Simulation summary

formula	symmetry	case	experimental value	method	remark	result
monoclinic ordered In0.5Al0.5As0.5Sb0.5	Pm	uniaxial [100] strain of +1.5%	-	r2SCAN meta-GGA	doubtful: the gap is so narrow that the bands may be crossed or inverted	calculated band gap 0.02 eV
2H-molybdenum(IV) telluride	P63/mmc	-	highest zone-centre phonon 290 cm⁻¹ (micro-Raman)	rev-vdW-DF2	without LO-TO splitting	top zone-centre optical mode 285 cm-1